Calculations on monoclinic TaWMoSe6 (Cm) with r2SCAN+rVV10 yield a lattice parameter a of 13.00 Å, a length of lattice vector b of 3.360 Å and a lattice constant c of 10.09 Å.

With PET-OMAD-S (machine-learned potential), we obtain for a neutral Pd vacancy (next to 1 Ge and 11 Pd) in Pd8Ge (I4/mmm) (27-atom cell, Pd-rich) a ΔEf of 1.4 eV.

Calculations on a neutral Sr vacancy (13-fold site) in orthorhombic Sr2Au3Bi (Fmmm) (relative to the pure elements, supercell of 36 atoms) with SevenNet-0 (machine-learned potential) yield a ΔEf of 3.0 eV.

With r2SCAN, we obtain for monoclinic Mo2Rh2Pt5(100) surface (C2/m) (8.2 Å thick) a workfunction of 5.0 eV.

Calculations on a Pb-for-Bi substitution in rhombohedral RbK2BiI6 (R3) (site fraction 1/4) with LDA yield a net spin magnetic moment per cell of 0.993 μ_B and a maximum site-projected spin moment of 0.131 μ_B.

With PBE0-1/3, we obtain for NiTeO4 (P21/c) a calculated maximum bandgap in the neighbourhood of the Fermi energy of 4.529 eV, a calculated energy separation between the highest filled and lowest empty states of 4.529 eV and a maximum site-projected spin moment of 1.789 μ_B.

With r2SCAN+rVV10, we obtain for neutral antisite Mo on the Te sublattice (next to 3 Mo) in orthorhombic ordered W0.25Mo0.75STe (Pmm2) (periodic cell with 24 atoms) a net spin magnetic moment per cell of 2 μ_B and a maximum site-projected spin moment of 1.738 μ_B.

Calculations on monoclinic MgGa5(110) surface (C2/m) (14.7 Å thick) with BEEF-vdW yield a workfunction of 4.3 eV.

With r2SCAN, we obtain for a Cd-for-Zn substitution (site 1 of 3) in monoclinic Mg2Zn5O7 (C2/m) (site fraction 1/15) a substitution energy of 1.1 eV.

Calculations on orthorhombic VMo2TaS8 (Imm2) with rVV10 yield a DOS within ~0.4 eV of EF of 0.260 states/eV per atom, a degree of spin polarisation around EF of -22.41 % and a maximum site-projected spin moment of 0.994 μ_B.

With HSE06, we obtain for a Rb-for-Cs substitution in monoclinic Cs2TaBr2I4 (C2/m) (site fraction 1/8) a substitution energy of 0.2 eV.

Calculations on monoclinic YBiO3 (C2/c) with HSE06 yield a calculated maximum bandgap in the neighbourhood of the Fermi energy of 4.321 eV and a calculated energy separation between the highest filled and lowest empty states of 4.321 eV. As measured, YBiO3 (defective fluorite-type cubic, Fm-3m) has a smallest direct gap of 3.6 eV (film, spectroscopic ellipsometry and optical transmission).

Calculations on monoclinic K2BF6(010) surface (Cm) (5.2 Å thick) with PET-MAD-S 1.6 (machine-learned potential) yield a surface energy of 0.1 J m-2.

Calculations on a Cu-for-Ga substitution in orthorhombic BaAu2GaGe (Cmme) (site fraction 1/6) with HSE06 yield a DOS within ~0.4 eV of EF of 0.414 states/eV per atom.

Calculations on monoclinic Ti8CoNi3 (C2/m) with PBEsol (remark: doubtful: it relaxed to a cell whose proportions differ from the given one's by over 8%) yield a V/N of 14 A^3/atom.

With HSE06, we obtain for hexagonal Hf3RhCo2Al3(10-10) surface (P-62m) (11.9 Å thick) a DOS within ~0.2 eV of EF of 0.523 states/eV per atom.